Simulation summary

Crystal	Space group	Method	Calculated band gap [eV]	measured
NaSrAs3O9·3H2O	P-1, No. 2	r2SCAN0	6.90	-
Zn4CdS5	Imm2, No. 44	an optimally tuned hybrid with spin-orbit coupling	3.53	Zn4CdS5 (alloy, F-43m): band gap 3.25 eV (film, 190 nm, optical absorption)
Cs3HSe2O8 phase III	-	HSE06	6.07	-
IrSbTe	P213	r2SCAN+D4	0.89	-